Computed values

## TiWZn4 (P4/mmm)
rev-vdW-DF2 results
mean atomic volume: 14.6 Å^3/atom

## HfRhNiCu (Pmmm), +0.8% biaxial strain in the (001) plane
HSE results
mean atomic volume: 14.0 Å^3/atom

## chalcopyrite zinc tin arsenide, 2 GPa
GGA-PBEsol results
mean atomic volume: 24.3 Å^3/atom
lab value: ZnSnAs2 (I-42d) at ambient pressure: volume = 25.04 Å³/atom (diffraction)

## orthorhombic TiNiGe (#62)
PET-MAD-S 1.6 (machine-learned potential) results
mean atomic volume: 13.8 Å^3/atom

## KLiNb2O6 (R3m)
r2SCAN+D3(BJ)-ATM results
mean atomic volume: 12.7 Å^3/atom

## orthorhombic TaNbV₂Al₂ (#44)
r2SCAN+SOC results
mean atomic volume: 15.5 Å^3/atom

## tetragonal gadolinium oxyfluoride (#129)
r²SCAN results
mean atomic volume: 12.2 Å^3/atom

## rhombohedral ordered Mg₀.₅Zn₀.₅O (#160), ε_biax = -0.5% in the (0001) plane
r²SCAN results
mean atomic volume: 11.8 Å^3/atom

## monoclinic BaSr₃Au₄Sb₄ (#12)
HSE results
mean atomic volume: 29.0 Å^3/atom

## monoclinic ordered Si₀.₇₅Ge₀.₂₅N (#6)
PET-OMat-S (machine-learned potential) results
mean atomic volume: 13.3 Å^3/atom

## tetragonal RbKMgH₄ (#107), 5 GPa
PET-OMAD-S (machine-learned potential) results
mean atomic volume: 13.7 Å^3/atom

## Ge3Si7 (R3m), +0.75% biaxial strain in the (0001) plane
HSE results
mean atomic volume: 21.1 Å^3/atom

## tetragonal SnTiGe₂Te₂ (#99), +2.4% [001] uniaxial strain
GGA-PBEsol results
mean atomic volume: 22.1 Å^3/atom

## orthorhombic Hg₃BeSe₂Te₂ (#25)
PET-OMat-S (machine-learned potential) results
mean atomic volume: 29.8 Å^3/atom

## trigonal TiSeTe (#156)
r2SCAN+rVV10 results
mean atomic volume: 24.8 Å^3/atom

## monoclinic AgAl (#6)
r2SCAN+SOC results
mean atomic volume: 16.4 Å^3/atom
lab value: AgAl (R-3m): volume = 17.18 Å³/atom (diffraction)

## triclinic In₂AlGaSe₆ (#1), 2 GPa
r2SCAN+D3(BJ)-ATM results
mean atomic volume: 25.6 Å^3/atom

## trigonal In₇AlN₄P₄ (#156)
GGA-PBEsol results
mean atomic volume: 19.4 Å^3/atom

## rhombohedral ordered AlP₀.₇₅Sb₀.₂₅ (#160)
r²SCAN results
mean atomic volume: 22.5 Å^3/atom